* spinel Fe₂MgO₄: PBE+U (remark: not the ground state) total magnetic moment per atom 1.43 μB/atom [expt.: saturation moment per atom = 0.157 μB (spinel, 0 K)]
* CoCuNi (P3m1), (112̄0) facet, 6.2 Å slab: DFT-r2SCAN total magnetic moment per atom 0.88 μB/atom
* AsFe₂Ni₂P (R3̄m), (112̄0) facet, 7.4 Å slab: DFT-PBEsol total magnetic moment per atom 0.46 μB/atom
* O₈Sn₃V (Immm): HSEsol total magnetic moment per atom 0.08 μB/atom
* NiSiV (F4̄3m): AM05 total magnetic moment per atom 0.29 μB/atom
* CoFePt₂ (Pmmm), (110) facet, 4.3 Å slab: BLYP total magnetic moment per atom 1.48 μB/atom
* VCr2Se2Te4 (C2/m): rVV10 total magnetic moment per atom 0.65 μB/atom
* AlCr₃S₈Zn₂ (R3̄m): DFT-PBE total magnetic moment per atom 0.64 μB/atom
* Co₃LaNi₂ (Cmmm): DFT (LDA) total magnetic moment per atom 0.79 μB/atom
* CrFeTe₂ (Imm2), (010) facet, 5.7 Å slab: AM05 total magnetic moment per atom 1.76 μB/atom
* Ge₂RhTe₆V (R3), 2D sheet, number of layers: 1: DFT (LDA) total magnetic moment per atom 0.21 μB/atom
* CFe₈N (Fm3̄m): AM05 total magnetic moment per atom 1.89 μB/atom
* FePd (R-3m): AM05 total magnetic moment per atom 1.63 μB/atom [expt.: Fe0.5Pd0.5 (alloy, Fm-3m): saturation moment per atom = 1.604 μB]
* AlFeP₂S₆, 2D sheet: DFT-PBEsol total magnetic moment per atom 0.30 μB/atom
* Cu2Sb-type AlGeMn, (001) facet, 11.7 Å slab: DFT-PBEsol total magnetic moment per atom 0.70 μB/atom
* RhCuF8 (Imm2): DFT (LDA) total magnetic moment per atom 0.19 μB/atom
* GeO₈Ru₂Ti (Immm): DFT-PBEsol total magnetic moment per atom 0.00 μB/atom
* NbO₄V (Pmma): HSEsol total magnetic moment per atom 0.33 μB/atom
* CrMoO₄ (Cmmm), (100) facet, 13.0 Å slab: DFT-PBE (remark: not the ground state) total magnetic moment per atom 0.46 μB/atom
* VCoSi, (110) film, about 12 Å thick (on the ordered crystal's own axes), with Ga for the outermost Si: DFT-r2SCAN total magnetic moment per atom 0.31 μB/atom
* Co₃Pd₂ (C2/m), (001) facet, 12.3 Å slab: DFT-PBEsol total magnetic moment per atom 1.23 μB/atom
* GdLi (Pm-3m), (110) surface, 5.2 Å film: PW91 total magnetic moment per atom 3.99 μB/atom
* KGdO2 (R-3m): DFT-PBEsol total magnetic moment per atom 1.75 μB/atom
* Fe₆Ge₂LiSi₂ (R3m): DFT (LDA) total magnetic moment per atom 0.82 μB/atom